1. GaAlAsP (space group R3m): r²SCAN's bands fitted to HSE06's (with spin-orbit coupling) HSE06 band gap of the underlying bands, including spin–orbit coupling 1.98 eV
2. Lu1 N3 Zn3 (space group P63/mmc): an optimally tuned hybrid (PBE-based) tuned fraction of short-range exact exchange 16.8 %, position variance ⟨r²⟩ − ⟨r⟩² of the tuning Wannier function 1.94 Å²
3. C1 Cl2 F2 (space group Fdd2): HSE06+D3 calculated bandgap 7.44 eV
4. Ag3 Ba3 In1 (001) (space group Cmcm): r2SCAN surface formation energy 0.46 J/m2
5. Lu2 O6 Te1 (space group P42/mnm): HSE06 average volume per atom 13.1 A^3/atom
6. Be1 Cd1 Ge2 P4 (space group I-4), temperature: 300, mass of: Be, mass: 112.4: Boltzmann equation in the hybrid HSE06, with Be's mass set to 112.4 direction-averaged lattice thermal conductivity κ_lat at room temperature from the HSE06 phonon BTE with one element's atomic mass altered 20.88 W m⁻¹ K⁻¹, phonon thermal conductivity κ_ph in the best heat-conducting direction at room temperature from HSE06 Boltzmann transport, with the mass of one atomic species altered 21.37 W m⁻¹ K⁻¹, smallest eigenvalue of κ_lat (HSE06, phonon BTE, T = 300 K, one element's mass altered) 19.90 W m⁻¹ K⁻¹, ratio of maximum to minimum directional lattice thermal conductivity at room temperature from the Boltzmann transport equation with HSE06 and a modified atomic mass for one element 1.07, average isotopically pure lattice thermal conductivity at room temperature (BTE, HSE06, atomic mass of one element changed) 21.87 W m⁻¹ K⁻¹, phonon ⟨Γ/ω⟩ at room temperature (HSE06, BTE, modified mass for one element) 0.46 %
7. K1 Ni1 O4 Sb1 (100) (space group C2), alternative slab cut: r²SCAN+U surface formation energy 0.46 J/m2
8. Ni1 S14 Si2 Y6 (space group P3): Boltzmann equation in r²SCAN (remark: without scattering by spins) κ_ph anisotropy (most conductive over least conductive direction) at room temperature in r2SCAN 1.11, minimum over directions of the r2SCAN lattice thermal conductivity (LTC) at room temperature 1.70 W m⁻¹ K⁻¹, average lattice thermal conductivity at room temperature from the Boltzmann transport equation with r2SCAN 1.77 W m⁻¹ K⁻¹
9. Bi1 Sb1 Te3 (space group R3m): r²SCAN+rVV10 magnetic moment 0.00 μB per atom
10. ordered ZnSe0.5S0.5 (space group P-4m2): HSE06 formation energy per atom -0.91 eV/atom
11. CaMg2P2 (space group P-3m1): r2SCAN Debye average elastic wave velocity (v_m) 4.91 km s⁻¹, max. P-wave velocity V_P over all directions 7.45 km s⁻¹, minimum sound velocity over all directions 4.31 km s⁻¹, polycrystalline specific acoustic impedance ρv_L 16.9 MRayl, Cahill's glass limit of the phonon thermal conductivity at room temperature 0.98 W m⁻¹ K⁻¹
12. Dy2MgSi2 (space group P4/mbm): r2SCAN average volume per atom 21.6 A^3/atom; vs lab value: volume 21.36 Å³/atom (diffraction)
13. Ga2 Sr1 Te4 (space group Cccm): HSE06 calculated bandgap 1.07 eV; vs lab value: Ga2 Sr1 Te4 (I4/mcm): band gap 0.93 eV (powder, 295 K, diffuse reflectance)
14. La1 Mg12 (space group I4/mmm): r2SCAN mean interband contribution to Im ε between 800 and 2500 nm 62.8, average C_abs/V of a small sphere in water (λ = 700–1350 nm) 2.4 μm² per μm³, average C_abs/V of a small sphere in water (λ = 400–700 nm) 10.7 μm² per μm³
15. Ba1 P2 Sn2 (space group R-3m): HSE06 calculated bandgap 0.18 eV
16. stannite Cu2CdSiTe4 (space group I-42m): r²SCAN with spin-orbit coupling energy separation between the valence-band maximum and the split-off band in r2SCAN 0.482 eV, VB-edge spin splitting Δ_v from r2SCAN 0.000 meV, VBM k-linear spin-splitting strength (r2SCAN+SOC) 0.11 eV Å, Rashba-like share of the spin pattern at the top of the valence band (r2SCAN meta-GGA) 0.00 %, r²SCAN spin-splitting energy ΔE at the CBM 0.000 meV
17. Ca3TeO6 (space group P21/c): r²SCAN+rVV10 G-modulus 70 GPa, E 179 GPa
18. Co4 Cu1 Ti3 (space group R-3m): r²SCAN, with a core hole mean E_B(Co 2p3/2) with the core hole included 778.48 eV, maximum Co 2p3/2 BE difference between sites 0.27 eV
19. Ba2 N3 V1 (space group Cmce): HSE06 calculated smallest direct gap 2.44 eV, calculated electronic band gap E_g with SOC included 2.44 eV
20. rutile FeF2 (space group P42/mnm): r2SCAN magnetic moment 0.00 μB per atom; vs lab value: FeF2 (amorphous): saturation moment per atom 1.3 μB (film, approximate; saturated at high field, below 21 K, magnetization)
21. CsTlPb (space group Cm): PBEsol minimum plasma frequency over all directions 0.48 eV, maximum plasma frequency over all directions 4.94 eV, ω_p,a 0.72 eV, plasma frequency for light polarized along b 4.94 eV, c-axis plasma frequency 1.06 eV, root-mean-square band velocity at E_F 6.00 10⁵ m/s
22. Na6WP4 (space group P63mc): r2SCAN ρ_calc 2.88 g/cm3, ΔE vs. competing phases -72 meV atom⁻¹, cohesive energy E_c 3.09 eV/atom
23. ordered In0.5GaAl0.5O3 (space group Cm), temperature: 300: Boltzmann equation in the hybrid HSE06 directionally averaged HSE06 κ_L at room temperature 11.72 W m⁻¹ K⁻¹, lattice contribution to the thermal conductivity at room temperature, minimized over direction (Boltzmann equation, HSE06 hybrid functional) 8.36 W m⁻¹ K⁻¹, max/min LTC anisotropy at room temperature (DFT-HSE06 + BTE) 1.90, mean relative phonon linewidth at room temperature (HSE06) 1.6 %, coherence fraction κ_C/κ_L at room temperature (HSE06, BTE) 2.00 %
24. CuTaO3 (space group C2/m), (111) surface: r²SCAN+U (remark: perhaps lowered by a distortion) surface formation energy 0.76 J/m2